DFT results

optB88-vdW run on ordered Ta0.5Nb0.5 [Pm-3m, cubic] finished: computed E_gap = 0.00 eV
DFT-PBE run on AgGaSeTe [P3m1, trigonal], (11-20) facet, thickness t = 3.8 Å (remark: doubtful: the cells may differ in a second way, such as a distortion that only some of them made, so their differences needn't come from the stated change) finished: computed E_gap = 1.82 eV
DFT-PBE run on Mg2PBr [R3m, rhombohedral], (11-20) facet, thickness t = 12.7 Å finished: computed E_gap = 0.99 eV
PBE0@PBE run on ZrGeTe4 [Cmc21, orthorhombic] finished: computed E_gap = 1.58 eV; vs observed: band gap 0.5 eV (photoresponse onset)
DFT (r2SCAN) run on Li2TaNbO6 [R3, rhombohedral] finished: computed E_gap = 3.97 eV
HSE06@PBE run on ZrSiC2 [P63mc, hexagonal], (10-10) facet, thickness t = 8.6 Å finished: computed E_gap = 0.78 eV
DFT-PBE run on ordered Ga0.5Al0.5Sb [P-4m2, tetragonal] finished: computed E_gap = 0.34 eV
HSE03 run on Sn2SbGaTe5 [P3m1, trigonal] finished: computed E_gap = 0.00 eV
DFT (r2SCAN) run on tantalum mononitride (TaN), slab cut parallel to the (10-10) plane, thickness of about 8 Å, with substitution of the outermost Ta by Hf finished: computed E_gap = 0.00 eV
r2SCAN+rVV10 run on Ni3Ga4 [C2/m, monoclinic], (001) facet, thickness t = 9.1 Å finished: computed E_gap = 0.00 eV
RPBE run on SrCo2As2 [I4/mmm, tetragonal], (101) facet, thickness t = 11.3 Å finished: computed E_gap = 0.00 eV
RPBE run on TiNiGeSi [Pmn21, orthorhombic] finished: computed E_gap = 0.00 eV
DFT (LDA) run on BiSbSTe2 [C2/m, monoclinic], (010) facet, thickness t = 6.3 Å (remark: doubtful: the gap is so narrow that the bands may be crossed or inverted) finished: computed E_gap = 0.08 eV
WC run on ordered Hf0.5Ti0.5O2 [I-4m2, tetragonal] finished: computed E_gap = 2.27 eV; vs observed: Hf0.5Ti0.5O2 (orthorhombic, Pbcn): optical gap 3.42 eV (film, as deposited, indirect allowed transition, XPS Hf:Ti 0.48:0.52, optical absorption)
DFT (LDA) run on SrCaBa2Zr4O12 [I4/mmm, tetragonal] finished: computed E_gap = 3.09 eV
HSE06@PBE run on Ta3NbO10 [Pm] finished: computed E_gap = 4.69 eV
PBE+D3(BJ) run on Hg3AsSe3SI [P63mc, hexagonal], 2D sheet, 1-layer finished: computed E_gap = 1.80 eV
DFT-PBE run on ZrRuN2 [R-3m, rhombohedral], (11-20) facet, thickness t = 9.9 Å finished: computed E_gap = 0.00 eV
LDA (VWN) run on HfMo2Nb2C5 [Imm2] finished: computed E_gap = 0.00 eV
rev-vdW-DF2 run on SnMgO2 [Aem2], sheet, 1 layer finished: computed E_gap = 1.91 eV
HSE06@PBE run on ordered Mg0.5Zn0.5I2 [P2/m, monoclinic], 2D sheet, 1-layer finished: computed E_gap = 2.97 eV
DFT-PBE run on rock-salt TiC [Fm-3m], (110) surface, 10.7 Å film finished: computed E_gap = 0.00 eV
HSE06@PBE run on Ge2SiN4 [Cc, monoclinic] finished: computed E_gap = 3.79 eV
DFT-PBEsol run on Ga5AlP2NAs3 [Pm, monoclinic] finished: computed E_gap = 0.00 eV